Calculated properties

gamma TiAl was studied in GGA-PBE, where its volume equals 16.2 Å³ per atom.
SnPb3S4 (Cmmm, no. 65) (P = 4 GPa) was studied in r²SCAN, where its volume equals 24.4 Å³ per atom.
In4P2AsSb (Pmm2, no. 25) was studied in PBEsol0, where its calculated band gap equals 0.50 eV.
Within GGA-PBEsol, spinel MgSc2S4 (Fd-3m input geometry) is found to have a volume of 21.1 Å³ per atom. Experimentally, MgSc2S4 (Fd-3m) has a volume of 21.43 Å³/atom (diffraction).